* CsTiICl2 (P4/mmm), -2.25% uniaxial strain along [100]: PET-OMat-S (machine-learned potential) strain energy E_s 1.208 meV/atom, applied uniaxial stress (σ > 0 for tension) -0.620 GPa
* Ga2PAs (R3m): HSE03 calculated direct gap E_g,dir 1.728 eV [measured: GaP0.5As0.5 (alloy, F-43m): smallest direct gap 2.04 eV (polycrystal, 1e+17 carriers per cm³, 300 K, electroreflectance)]
* InGaAlP3 (Cm): DFT-r2SCAN hole eff. mass (directional harmonic avg.) 0.289 mₑ
* SnGeSi4 (C222): GFN1-xTB (tight binding) bulk modulus B 78 GPa
* nitratine (sodium nitrate) (R-3c), [0001], [11-20] shear strain component = +0.75%: HSE06@PBE calculated band gap E_g 5.2 eV
* diamond-cubic germanium: DFT-PBE (remark: without LO-TO splitting) highest phonon wavenumber at q = 0 (without LO–TO splitting) 271 1/cm [measured: highest zone-centre phonon 301 cm⁻¹ (diamond type, Raman scattering)]
* scandium monotelluride (ScTe) (P63/mmc): DFT-PBEsol mean atomic volume 24 Å3/atom [measured: volume 24.71 Å³/atom (293 K, diffraction)]
* Cs2SnCdI6 (P4/m), (100) biaxial strain, ε = -0.75%: DFT-PBEsol (remark: doubtful) electron band mass 0.36 mₑ